Experimentally, ZnAl2Se4 (I-4) has a density of 4.37 g/cm³ (direct experimental density, not x-ray). r²SCAN predicts that orthorhombic zinc aluminum selenide (ZnAl2Se4) (Imma, no. 74) has a density of 5.00 g/cm^3, an energy relative to the most stable decomposition products of 208 meV/atom and a cohesive energy (E_coh) of 3.46 eV/atom.

r2SCAN+rVV10 predicts that tetragonal Cr2Si (I4/mmm, no. 139) has a V/N of 11.6 Å³ per atom.

r²SCAN gives Ba5GeN2 (P21/m) a formation energy per atom of -0.59 eV/atom.

r²SCAN gives the (11-20) surface of LuScVFe3 (R3m) a surface formation energy of 2.04 J/m².

r2SCAN+U gives Cu2NiCl6 (C2/m) an E(lowest collinear) − E(spin spiral) of 1.8 meV per magnetic atom, a real-space periodicity of the spiral magnetic order of 18 angstrom, a departure from collinearity between the closest mutually rotated neighbouring moments in the spiral of 67 deg and a twist rate of the spin spiral of 200 ° per nm.

r²SCAN predicts that tetragonal NbTi3Se2 (P4mm, no. 99) has a formation energy per atom of -0.84 eV/atom.

r2SCAN+rVV10 gives trigonal Mg8Bi2Te5 (11-21) (P3m1, no. 156) a surface formation energy of 0.49 J/m².

r²SCAN gives orthorhombic CdTiRbAs2 (Imma, no. 74) (remark: the magnetic order is undecided) a net spin moment of 0.20 μB per atom.

r2SCAN+U gives Li5Fe3(PO4)4 (P21/c) (element: Li) a theoretical electronic band gap of the fully Li-deintercalated structure of 0.13 eV.

r²SCAN gives Cu3Au-type Pt3Ni a V/N of 14.3 Å³ per atom.

r²SCAN predicts that rhombohedral La4O5 (R-3m, no. 166) has a formation energy per atom of -3.35 eV/atom.

r²SCAN predicts that SiI2 (R-3) has a net spin moment of 0.00 μB per atom.

r²SCAN predicts that orthorhombic NbPdAgO4 (Pmna, no. 53) has a density of 6.94 g/cm^3, an energy relative to the most stable decomposition products of 77 meV/atom and a cohesive energy (E_coh) of 5.12 eV/atom.

r²SCAN gives hexagonal FeMn2HoB2 (P6/mmm, no. 191) (remark: 4f levels left out) a theoretical E_g of 0.00 eV.

r²SCAN predicts that cubic Co6TaTi (331) (Fm-3m, no. 225) has a surface formation energy of 2.76 J/m².

r2SCAN+rVV10 predicts that orthorhombic Ge2Se5 (C2221, no. 20) has a V/N of 27.6 Å³ per atom.

r²SCAN gives monoclinic VTaTi2N6 (C2/m, no. 12) a net spin moment of 0.00 μB per atom.

r²SCAN predicts that hexagonal RbAgNO3F (11-20) (P-6m2, no. 187) has a surface formation energy of 0.21 J/m².

r²SCAN predicts that cubic BaKSb (F-43m, no. 216) has a density of 3.53 g/cm^3, an energy relative to the most stable decomposition products of 40 meV/atom and a cohesive energy (E_coh) of 2.79 eV/atom.

r²SCAN predicts that tetragonal GaV2Nb (112) (P42/mmc, no. 131) has a surface formation energy of 2.07 J/m².

r²SCAN gives orthorhombic PdFe6 (Cmmm, no. 65) a formation energy per atom of -0.03 eV/atom.

r²SCAN gives orthorhombic NiHfH3 (Cmcm, no. 63) a bulk modulus B of 172 GPa.

r²SCAN predicts that orthorhombic Bi2TlRb2F10 (Pmmm, no. 47) (remark: with spin-orbit coupling) has an energy relative to the most stable decomposition products of 41 meV/atom.

r²SCAN predicts that LaYFe2Si2 (P4/nmm) has a net spin moment of 0.00 μB per atom.

r2SCAN+rVV10 predicts that tetragonal OsScBa4Li2O6F6 (I4/mmm, no. 139) has a density of 6.36 g/cm^3, an energy relative to the most stable decomposition products of 33 meV/atom and a cohesive energy (E_coh) of 5.69 eV/atom.

r2SCAN+rVV10 predicts that monoclinic CuTiO5Te (P21/c, no. 14) has a density of 5.62 g/cm^3 and a cohesive energy (E_coh) of 5.08 eV/atom.

r²SCAN predicts that triclinic WAg2CaS4 (P-1, no. 2) has a net spin moment of 0.00 μB per atom.

r2SCAN+U gives cubic VCuF3 (F-43m, no. 216) a formation energy per atom of -2.25 eV/atom.

r²SCAN gives cubic PdCoMg2 (Fm-3m, no. 225) a net spin moment of 0.00 μB per atom.

In the lab, RbFeO2 (Pbca) shows a volume of 16.86 Å³/atom (298 K, diffraction). r2SCAN+U predicts that monoclinic rubidium ferrite (RbFeO2) (Cc, no. 9) has a V/N of 17.0 Å³ per atom.

HSE predicts that monoclinic Cr9Cd3TeS15 (Pm, no. 6) has a theoretical E_g of 1.21 eV.

HSE predicts that trigonal Au4RbCs3 (P-3m1, no. 164) has a theoretical minimum vertical gap between the valence and conduction bands of 2.59 eV and a theoretical SOC-corrected band gap of 2.41 eV.